r2SCAN gives SrAg2Al in Pnma a bulk modulus of 57 GPa. r2SCAN predicts that VNi<sub>9</sub>In<sub>2</sub> in P4/mmm has a bulk modulus of 182 GPa. r2SCAN gives Ni<sub>3</sub>Cu in P6<sub>3</sub>/mmc a bulk modulus of 205 GPa. r²SCAN+rVV10 gives LiHgBi in F-43m a bulk modulus of 38 GPa. r²SCAN+U predicts that HfW<sub>4</sub>O<sub>12</sub> in P-1 has a bulk modulus of 147 GPa. r2SCAN gives FeNi<sub>5</sub>Ge<sub>2</sub> in I4<sub>1</sub>/amd a bulk modulus of 200 GPa. r2SCAN gives Be<sub>4</sub>AlO<sub>4</sub>N in R-3m a bulk modulus of 229 GPa. r2SCAN gives Mg<sub>2</sub>Be<sub>2</sub>ON<sub>2</sub> in R-3m a bulk modulus of 187 GPa. r²SCAN+rVV10 predicts that HgZn<sub>2</sub>In<sub>4</sub>Se<sub>9</sub> in P1 has a bulk modulus of 38 GPa. r2SCAN predicts that Lu<sub>2</sub>Fe<sub>4</sub>GeSiC<sub>2</sub> in Pmma has a bulk modulus of 146 GPa. r²SCAN+rVV10 predicts that MgNi<sub>2</sub>Bi<sub>4</sub> in Cmcm has a bulk modulus of 42 GPa. r2SCAN gives La<sub>12</sub>Fe<sub>6</sub>Sn in Im-3 a bulk modulus of 37 GPa. r²SCAN+rVV10 predicts that Pb<sub>5</sub>SnO<sub>8</sub> in P2<sub>1</sub>2<sub>1</sub>2 has a bulk modulus of 45 GPa. r²SCAN+rVV10 gives CmSBr in Pmmn a bulk modulus of 25 GPa. r2SCAN gives LaZn<sub>2</sub> in Imma a bulk modulus of 50 GPa. r2SCAN predicts that Ir<sub>2</sub>MnSn in Pmmm has a bulk modulus of 214 GPa. r2SCAN predicts that PuCmFe<sub>4</sub> in F-43m has a bulk modulus of 99 GPa. r2SCAN gives NaOsSiO<sub>5</sub> in C2/c a bulk modulus of 117 GPa. r²SCAN+U predicts that CrTcOF<sub>5</sub> in P2/c has a bulk modulus of 41 GPa. r2SCAN gives Mn<sub>5</sub>Ge<sub>2</sub>SiB in Cmcm a bulk modulus of 157 GPa. PBEsol gives Dy<sub>2</sub>MgS<sub>4</sub> in Cmc2<sub>1</sub> a bulk modulus of 76 GPa. r2SCAN predicts that HfMn4 in I4/m has a bulk modulus of 78 GPa. r²SCAN+U gives Cr<sub>2</sub>GeO<sub>6</sub> in P4<sub>2</sub>/mnm a bulk modulus of 250 GPa. r2SCAN gives GdO2 in C2/m a bulk modulus of 150 GPa. r2SCAN predicts that Mn<sub>4</sub>NiSiB<sub>2</sub> in I4/mcm has a bulk modulus of 156 GPa. r²SCAN+U gives CdMn<sub>3</sub>Ti<sub>2</sub>O<sub>8</sub> in P222<sub>1</sub> a bulk modulus of 152 GPa. In the lab, Zn2V2O7 (C2/c) shows a bulk modulus of 58 GPa (powder, synchrotron XRD under pressure). r2SCAN predicts that Zn<sub>2</sub>V<sub>2</sub>O<sub>7</sub> in P-1 has a bulk modulus of 82 GPa. PBEsol gives Cu<sub>6</sub>Co<sub>2</sub>Al<sub>5</sub>Se<sub>12</sub> in P-4m2 a bulk modulus of 77 GPa. r²SCAN+U gives Na<sub>4</sub>MnO<sub>4</sub> in P-1 a bulk modulus of 59 GPa. r2SCAN predicts that Na<sub>8</sub>Sn<sub>4</sub>O<sub>11</sub> in P1 has a bulk modulus of 78 GPa. r2SCAN predicts that VPd6Sn in P4/mmm has a bulk modulus of 174 GPa. r²SCAN+rVV10 gives Cd<sub>3</sub>SeS<sub>2</sub> in P-3m1 a bulk modulus of 82 GPa.